DFT results

Crystal, Space group, Case, Theory, Remark, Cell volume per atom [Å^3/atom], experiment
Hf2ZnN, "P63/mmc, #194", -, SG4, -, 15.2, -
Ti3Mo2Si2C7, "R3m, #160", "biaxial ε∥ = -0.75%, (0001) plane", r²SCAN, -, 12.1, -
Ba4SnSiTe8, "Pm, #6", -, GGA-PBEsol, -, 37.1, -
TiWCu, "P4/nmm, #129", -, r²SCAN, -, 14.6, -
Be4CdTe5, "I-4m2, #119", -1.6% [001] uniaxial strain, GFN1-xTB (tight binding), -, 23.5, -
SrTiO3, R-3, -, MACE-MPA-0 (machine-learned potential), -, 13.6, SrTiO3 (Pm-3m): volume = 11.85 Å³/atom (diffraction)
Mg7ZnO8, "Pmmm, #47", -, r²SCAN, -, 9.3, -
TiIrZnAl, "F-43m, #216", -, BLYP, -, 15.2, -
CsRb2InBr2Cl2, "P2/m, #10", -, LDA, -, 35.0, -
NaSrZnBi, "Imm2, #44", -, r2SCAN+D4, -, 29.4, -
Mo6RuAl, Pm-3, -, LDA, -, 14.7, -
SrGe5Te6, "C2/m, #12", -, rev-vdW-DF2, -, 29.5, -
YGe3, "Cmcm, #63", "biaxial ε∥ = +1.6%, (010) plane", MACE-MPA-0 (machine-learned potential), -, 21.6, -
TaCuGe, "P63/mmc, #194", -, HSE06, -, 14.7, -
CoNiHg2, "P4/mmm, #123", -, HISS, not the ground state, 15.9, -
CsLiPbF6, "P312, #149", -, SevenNet-l3i5 (machine-learned potential), -, 20.1, -
VIr3, "Pm-3m, #221", -, TM, -, 13.7, volume = 13.85 Å³/atom (diffraction)
Ca2RhCuGa, Imm2, -, HISS, -, 21.1, -
TiRuIrSn, "I-4m2, #119", -, GGA-PBEsol, -, 15.4, -
InGaSb2, "R3m, #160", -, MS-PBEl, -, 32.4, -
mercury(II) molybdate, "C2/c, #15", "biaxial ε∥ = +2.4%, (100) plane", GGA-PBEsol, -, 14.0, unstrained HgMoO4 (C2/c): volume = 13.58 Å³/atom (diffraction)
Cs2VOF5, "I4mm, #107", -, r²SCAN, -, 20.2, -
SnZnSe2, Pmmn, -, rVV10, -, 27.2, -
Nb2SSe3, "P3m1, #156", -, r2SCAN+D3(BJ), -, 21.1, -
vacancy-ordered double perovskite Rb2PtBr6, Fm-3m, -, LDA, -, 28.5, -
AlTe, Fm-3m, -0.75% uniaxial strain along [001], vdW-DF-C09, -, 25.1, -
LiSr2AgO4, "P4/mmm, #123", -1.5% [001] uniaxial strain, r²SCAN, -, 13.7, -
Ba2MnH7, Cm, -, r²SCAN, -, 13.2, -
InGa5N6, "P3m1, #156", -, r²SCAN, -, 12.0, -
HfRuIrAl, "F-43m, #216", -1% [111] uniaxial strain, LDA, -, 14.7, -
Zr5V, C2/m, -, HISS, -, 22.2, -
LaPdSi, "P-6m2, #187", +2.4% [1-100] uniaxial strain, vdW-DF-cx, doubtful: it relaxed to a cell whose proportions differ from the given one's by over 8%, 21.8, -